Ti2SeS (Imma) was studied in AM05, where its mean atomic volume equals 17 Å3/atom.
AuCuO₄Pb₂ (P4/mmm) was studied in DFT (r2SCAN), where its mean atomic volume equals 15 Å3/atom.
MoO₄Sn (P2₁3) (+3% biaxial strain in the (001) plane) was studied in r²SCAN+SOC, where its mean atomic volume equals 17 Å3/atom.
Within HISS, BiCaCdK₂Sb (I2₁2₁2₁) is found to have a mean atomic volume of 36 Å3/atom.
Na₂Pd₃ (Immm) was studied in hybrid DFT (HSE06), where its mean atomic volume equals 21 Å3/atom.
CMgO₃ (P321) (+1% uniaxial strain along [0001]) was studied in PET-MAD-S 1.6 (machine-learned potential), where its mean atomic volume equals 9 Å3/atom. Experimentally, unstrained CMgO3 (R-3c) has a volume of 9.29 Å³/atom (diffraction).
Cs2LiAlCl6 (Fm-3m) (at 1 GPa) was studied in PET-MAD-S 1.6 (machine-learned potential), where its mean atomic volume equals 25 Å3/atom.
Within DFT (r2SCAN), Be₂Hg₄Se₅Te (P3m1) is found to have a mean atomic volume of 26 Å3/atom.